First-principles data

[HSE06 hybrid DFT] monoclinic MgCd3S3Se(010) surface in Cm, film 6.2 angstroms in thickness: computed band gap = 2.94 eV
[DFT-LDA] tetragonal Pb2TiSnO6 in I4mm: volume = 12.6 Å³/atom
[DFT (PBEsol)] monoclinic Ga2Al3As5 in Cm: computed smallest direct gap = 1.269 eV
[DFT (PBEsol)] rhombohedral SnGe4SSe4 in R3m, aluminum-for-tin substitution (AlSn), site fraction 1/4: lattice constant a = 3.916 Å, lattice constant c = 50.79 Å, mean distance from the doped site to its 3 nearest neighbours = 2.287 Å, change in volume per atom = 0.827 %
[revTPSS] hexagonal lead sulphide in P6_3/mmc: computed band gap = 0.00 eV [expt.: PbS (Fm-3m): band gap 0.41 eV (powder, diffuse reflectance)]
[HISS] monoclinic Fe2Ir(100) surface in C2/m, film 4.2 angstroms in thickness (remark: doubtful): work function = 4.22 eV
[r2SCAN meta-GGA] Co5NiS8 in I-4m2, neutral Co vacancy (6-fold site), 28-atom cell: density of states within about 0.4 eV of the Fermi level = 0.573 states/eV per atom
[DFT (PBEsol)] cubic terbium dodecaboride(001) surface in Fm-3m, film 7.4 angstroms in thickness (remark: doubtful: differences from other cells or methods may come from unequal k-meshes, smearings or other settings): spin polarisation near the Fermi level = -52.92 %
[r2SCAN meta-GGA] Hf6CrPb2 in P-62m: density of states within about 0.4 eV of the Fermi level = 0.760 states/eV per atom
[r2SCAN meta-GGA] BaCu2In in R-3m, neutral Cu vacancy, 32-atom cell, from the pure elements: formation energy = 0.34 eV
[TM] monoclinic Y4CoCuS2 in Pm: density of states within about 0.4 eV of the Fermi level = 0.683 states/eV per atom
[r2SCAN meta-GGA] Au7Cu2 in P-62m, neutral Cu vacancy, 27-atom cell: mean outward shift of the defect site's first shell of neighbours = 0.004 Å, largest shift of a host atom = 0.142 Å
[PET-MAD-S 1.6 (machine-learned potential)] ScIn3Cr2O12 in Amm2: bulk modulus = 152 GPa
[PET-OMat-S+D3(BJ) (machine-learned potential)] orthorhombic CuAgZnBr4 in P222: formation energy = -0.70 eV/atom
[vdW-DF-cx] rhombohedral CrWN2(11-20) surface in R3m, film 8.5 angstroms in thickness (remark: not the ground state; doubtful: it includes the strain energy of another functional's geometry): surface energy = 2.74 J/m2
[r2SCAN meta-GGA] orthorhombic CsAsS3 in Immm: formation energy = -0.64 eV/atom
[HSE06 hybrid DFT] AlB2-type chromium diboride: computed band gap = 0.00 eV [expt.: band gap 0 eV (a metal, no gap)]
[HSE06 hybrid DFT] hexagonal ZrNbRh6 in P6_3/mmc, neutral vacant zirconium site (VZr), supercell of 48 atoms: density of states within about 0.4 eV of the Fermi level = 0.646 states/eV per atom
[r2SCAN meta-GGA] Cr3Si-type Ti3Pt, cadmium-for-titanium substitution (CdTi), Cd doping level: 16.7%: density of states within about 0.4 eV of the Fermi level = 1.030 states/eV per atom
[r2SCAN meta-GGA] tetragonal Sc3Ru2Pt(101) surface in P4/mmm, film 12.2 angstroms in thickness: density of states within about 0.2 eV of the Fermi level = 0.446 states/eV per atom
[HISS] In4GaTe5 in Immm, (010) surface, 12.3 Å film: computed band gap = 0.00 eV
[r2SCAN meta-GGA] monoclinic SrPb3Ge2Se8 in C2: density = 6.095 g/cm³, mean distance to the nearest neighbour = 2.547 Å, lattice constant a = 10.44 Å, lattice constant b = 7.527 Å, lattice constant c = 10.31 Å, β of the conventional cell = 91.10 °
[vdW-DF3-opt2] tetragonal RbCaSb in P4/nmm: computed band gap = 1.42 eV
[DFT (PBEsol)] cubic RhZnSn in F-43m, neutral interstitial zinc (Zn_i), supercell of 24 atoms: density of states within about 0.4 eV of the Fermi level = 0.414 states/eV per atom